First-principles data

Ba₂TiSnO₆ (barium titanium tin oxide) (#123), under an applied pressure of 2.5 GPa by PBEsol => change in cell volume -1.459 %
LiScMn₂O₄ (lithium scandium manganese oxide) (#129) by PBE+U => largest on-site spin moment 4.510 μB
Ni₂Pd₂GeSi₃ (#6) by PBEsol => mass density 7.441 g/cm3, average nearest-neighbor distance 2.335 angstrom, length of lattice vector a 5.437 angstrom, b 3.411 angstrom, lattice constant c 5.860 angstrom, β (conventional cell) 90.39 °
Tc-Al compound Tc₂Al (#139) by PBEsol => basal-plane resistivity scaling figure of merit (ρ_0λ) 9.665 10⁻¹⁶ Ω m², out-of-plane (c-axis) ρλ product 12.89 10⁻¹⁶ Ω m²
SrFeSnBi (I4/mmm), on the lattice of SrFePbBi by r2SCAN => DOS within ~0.2 eV of E_F 0.651 states/eV per atom, largest on-site spin moment 2.823 μB
Cd₄Se₃Te (#8), [010], [100] shear strain component = +2.25% by PBEsol (remark: doubtful: the gap is so narrow that the bands may be inverted) => CBM effective mass 0.04 m_0
SiGe5N8 (I-4), +2% biaxial strain in the (001) plane by HSE06@PBE => computed VBM–CBM gap 3.1 eV
Mg₅Co₉P₇ (magnesium cobalt phosphide) (#174) by PBEsol => length of lattice vector a 9.090 angstrom, lattice constant c 3.571 angstrom, mass density 5.645 g/cm3, average nearest-neighbor distance 2.275 angstrom
Fe3Ni2 (C2/m) by PBE => formation energy from the elements 0.0 eV per atom
macedonite (PbTiO₃), biaxial ε_∥ = +1%, (110) plane by r2SCAN => computed VBM–CBM gap 2.0 eV
Ba₂FeNbO₆ (barium iron niobium oxide) (#123) by r2SCAN (remark: not the ground state) => computed VBM–CBM gap 0.0 eV
ScGaO3 (R3c) by PET-OMat-S (machine-learned potential) => volume 11 Å^3/atom
AgCoO₂ (silver cobalt oxide) (#123), under an applied pressure of 4 GPa by SCAN (remark: not the ground state) => DOS within ~0.2 eV of E_F 0.364 states/eV per atom, average band velocity magnitude at E_F 5.438 10⁵ m/s, spin polarization near the Fermi level -20.64 %, largest on-site spin moment 2.675 μB
Mn-Fe-Pt-Co compound MnFe₂PtCo₈ (#25) by PBEsol => formation energy from the elements 0.0 eV per atom
As4S3Se3 (Cm), -0.75% biaxial strain in the (100) plane by PBE+D3(BJ) => distance from As to its farthest first-shell neighbor 2.794 angstrom, out-of-plane strain ε_⊥ for the (100) orientation 0.496 %
ZrHf2SSe5 (P3m1), -0.5% uniaxial strain along [0001] by rVV10 => E(ε) − E(0) 0.084 meV atom⁻¹, uniaxial stress σ (positive in tension) -0.217 GPa
CuMnSb (I-4m2) by WC => DOS within ~0.4 eV of E_F 0.335 states/eV per atom, largest on-site spin moment 4.119 μB [observed: CuMnSb (cubic, F-43m): ordered moment 3.9 μB (for Mn, 4.2 K)]
GaSnTe₂ (gallium tin telluride) (#123) by vdW-DF-cx (remark: without LO-TO splitting) => highest-frequency Γ mode without LO–TO splitting 102 cm-1
Zn₃In₂S₆ (zinc indium sulfide) (#156), biaxial ε_∥ = +3.6%, (0001) plane by HSE06@PBE => computed VBM–CBM gap 1.4 eV [observed: unstrained Zn3In2S6 (P3m1): band gap 2.8 eV (optical absorption)]
Ag-Cu-Al-Sn compound Ag₃Cu₃AlSn (#6), biaxial ε_∥ = +2.4%, (001) plane by r2SCAN => DOS within ~0.2 eV of E_F 0.264 states/eV per atom
In3AlP4 (P3m1) by r²SCAN+rVV10 => volume 24 Å^3/atom
HfTiB2 (Pmc21) by PBEsol => distance from B to its farthest first-shell neighbor 1.835 angstrom
Cu₂ScAlO₄ (copper scandium aluminum oxide) (#164) by r2SCAN => formation energy from the elements -2.4 eV per atom
Zr-Hg compound ZrHg₃ (#221) by r2SCAN => computed VBM–CBM gap 0.0 eV [observed: band gap 0 eV (a metal, no gap)]
GeSi₂O₆ (#21), under an applied pressure of 3 GPa by PBEsol => length of lattice vector a 5.102 angstrom, b 8.920 angstrom, lattice constant c 5.639 angstrom, mass density 2.909 g/cm3, average nearest-neighbor distance 1.621 angstrom
Pb₂TeO₅ (#12) by r2SCAN => m_h* (harmonic average over directions) 1.480 m_0
4H-SiC (P63mc) by GW (G0W0 from PBE) => computed VBM–CBM gap 3.1 eV [observed: band gap 3.28 eV (4H, 300 K)]
Ge₂P₂Te, two-dimensional (2D) nanosheet by r2SCAN => workfunction 5.1 eV
CaLa₂CrO₆ (calcium lanthanum chromium oxide) (#148) by revPBE => volume 14 Å^3/atom
Sn₄Ge₅C (#160) by PET-MAD-S 1.6 (machine-learned potential) => elastic constant C44 21.61 GPa
CrFe₃O₆ (chromium iron oxide) (#146) by PBE => volume 10 Å^3/atom
ScAl₃C₃ (scandium aluminum carbide) (#194), +1% axial strain in the [0001] direction by PBEsol => length of lattice vector a 3.340 angstrom, lattice constant c 16.81 angstrom, mass density 3.312 g/cm3, average nearest-neighbor distance 2.065 angstrom, minimum first-shell distance around C 1.928 angstrom, distance from C to its farthest first-shell neighbor 2.059 angstrom [observed: unstrained ScAl3C3 (P63/mmc): a = 3.355, c = 16.776 Å]